Calculated properties

Within PET-OMat-S (machine-learned potential), double perovskite HoBa2SbO6 ((001)-plane biaxial strain: -3%) (remark: not the ground state) is found to have a cell volume per atom of 14.7 Å^3/atom.
Within r²SCAN, Lu4S2TeSeH4 (C2/m) is found to have a cell volume per atom of 15.5 Å^3/atom.
Within HSE, Al2Ti2Zr (P4/mbm) is found to have a cell volume per atom of 17.7 Å^3/atom.
Within GGA-PBEsol, BiCu2CsCl6 (R-3) (-1% axial strain in the [0001] direction) is found to have a cell volume per atom of 32.2 Å^3/atom.
Within GFN1-xTB (tight binding), SnGe7Si4 (P1) (+0.8% biaxial strain in the (001) plane) is found to have a cell volume per atom of 24.2 Å^3/atom.
BiAu3Na2KSb (R3m) was studied in r²SCAN, where its cell volume per atom equals 26.9 Å^3/atom.
Within Stillinger-Weber (force field), Cd7S4Te3 (Imm2) is found to have a cell volume per atom of 28.5 Å^3/atom.
La2O2Se (P-3m1) (at 0.5 GPa) was studied in optB88-vdW, where its cell volume per atom equals 20.7 Å^3/atom. In the lab, La2O2Se (P-3m1) at ambient pressure shows a volume of 20.44 Å³/atom (diffraction).